Cd2HgSe3 (P3m1) by r2SCANh → theoretical smallest valence-to-conduction band gap at the same k-point 0.849 eV
ScGe₂SbTe₅ (P3m1), [11̄00] axis strained uniaxially by +0.8% by rSCAN → theoretical smallest valence-to-conduction band gap at the same k-point 0.334 eV
Ga2PSb (P-4m2) by SCAN → theoretical smallest valence-to-conduction band gap at the same k-point 0.410 eV
BiAlO₃ (I4/mcm), in the InAlO₃ lattice by DFT-LDA → theoretical smallest valence-to-conduction band gap at the same k-point 1.792 eV
MgCd₃Zn₂S₆ (P3m1), uniaxially strained by +1.5% along [11̄00], zero transverse strain by GGA-PBE → theoretical smallest valence-to-conduction band gap at the same k-point 1.311 eV
SnSe₂, 2D sheet, in the PtSe₂ lattice by HSE → theoretical smallest valence-to-conduction band gap at the same k-point 1.857 eV
SrCaPI (Pmm2), 1.5 GPa by GGA-PBE → theoretical smallest valence-to-conduction band gap at the same k-point 1.221 eV
cubic BaCl2 (Fm-3m), +1.5% uniaxial strain along [001] by HSE06@PBE → theoretical smallest valence-to-conduction band gap at the same k-point 6.825 eV
ordered W₀.₅Mo₀.₅S₂, 2D sheet by HSE → theoretical smallest valence-to-conduction band gap at the same k-point 2.372 eV
SiPCl (P1), +1.6% uniaxial strain along [001], other dimensions held by GLLB-SC → theoretical smallest valence-to-conduction band gap at the same k-point 1.780 eV
double perovskite Ba₂InTaO₆ by r²SCAN → theoretical smallest valence-to-conduction band gap at the same k-point 4.803 eV
TaNbV2O10 (Pm), -2% uniaxial strain along [010] by GGA-PBE → theoretical smallest valence-to-conduction band gap at the same k-point 1.853 eV
MgCdZn₂S₄ (P3m1), ε_biax = +1% in the (0001) plane by mBJ → theoretical smallest valence-to-conduction band gap at the same k-point 3.205 eV
tetragonal perovskite BaTiO₃, ε_biax = -0.75% in the (100) plane by HSEsol → theoretical smallest valence-to-conduction band gap at the same k-point 3.513 eV [lab value: unstrained BaTiO3 (P4mm): smallest direct gap = 3.05 eV (298 K, optical absorption)]
AlF3 (Pm-3m) by GW (G0W0 from PBE) → theoretical smallest valence-to-conduction band gap at the same k-point 13.34 eV [lab value: AlF3 (R-3c): band gap = 11.0 eV (approximate value)]
TaO₂F (P4/mmm), [110] axis strained uniaxially by -1.5% by GW (G0W0 from PBE) → theoretical smallest valence-to-conduction band gap at the same k-point 3.873 eV [lab value: unstrained TaO2F (Pm-3m): optical gap = 4.1 eV (powder, diffuse reflectance)]
Sr₄Bi₂O (I4/mmm) by r²SCAN → theoretical smallest valence-to-conduction band gap at the same k-point 1.418 eV
InN by HSE → theoretical smallest valence-to-conduction band gap at the same k-point 0.724 eV [lab value: band gap = 0.7 eV (approximate)]
InP, [111] axis strained uniaxially by -1% by GGA-PBEsol → theoretical smallest valence-to-conduction band gap at the same k-point 0.538 eV [lab value: unstrained InP (F-43m): band gap = 1.35 eV (300 K)]
Sr2ZrPbO6 (P4/mmm) by GGA-PBEsol → theoretical smallest valence-to-conduction band gap at the same k-point 1.324 eV
NaLi₂Sb (Fm3̄m) by GW (G0W0 from LDA) → theoretical smallest valence-to-conduction band gap at the same k-point 2.464 eV
Ge4Se3Te (P4mm) by HSE → theoretical smallest valence-to-conduction band gap at the same k-point 0.730 eV
Na₂TaNbO₆ (P4/mmm) by HSE → theoretical smallest valence-to-conduction band gap at the same k-point 3.405 eV
stishovite (SiO2) (P42/mnm) by r2SCAN+rVV10 → theoretical smallest valence-to-conduction band gap at the same k-point 5.935 eV [lab value: optical gap = 8.75 eV (single crystal, 290 K, optical absorption threshold)]
PbTiO₃ (Amm2), ε_biax = -1% in the (001) plane by GW (G0W0 from PBE) → theoretical smallest valence-to-conduction band gap at the same k-point 4.418 eV
CaMgTe2 (P3m1), +2.4% biaxial strain in the (0001) plane by GW (G0W0 from PBE) → theoretical smallest valence-to-conduction band gap at the same k-point 3.256 eV
elpasolite Rb₂KInF₆, ε_biax = +3.6% in the (001) plane, all other strains zero by HSE06@PBE → theoretical smallest valence-to-conduction band gap at the same k-point 7.502 eV
KCaZrTaO₆ (F4̄3m) by HSE06@PBE → theoretical smallest valence-to-conduction band gap at the same k-point 4.611 eV
Ba₂SrTi₃O₉ (Pm), ε_biax = +2.4% in the (001) plane by B3LYP → theoretical smallest valence-to-conduction band gap at the same k-point 4.095 eV
YNbO₄ (P2₁), 3 GPa by r²SCAN → theoretical smallest valence-to-conduction band gap at the same k-point 3.161 eV [lab value: YNbO4 (C2/c) at ambient pressure: band gap = 4.1 eV (powder, absorption edge and luminescence excitation)]
cubic ZrO₂ (Fm3̄m) by HSE → theoretical smallest valence-to-conduction band gap at the same k-point 5.517 eV [lab value: ZrO2 (monoclinic, P21/c): smallest direct gap = 5.3 eV (electron energy loss spectroscopy)]
YScInN₃ (P3m1) by DFT-LDA → theoretical smallest valence-to-conduction band gap at the same k-point 1.950 eV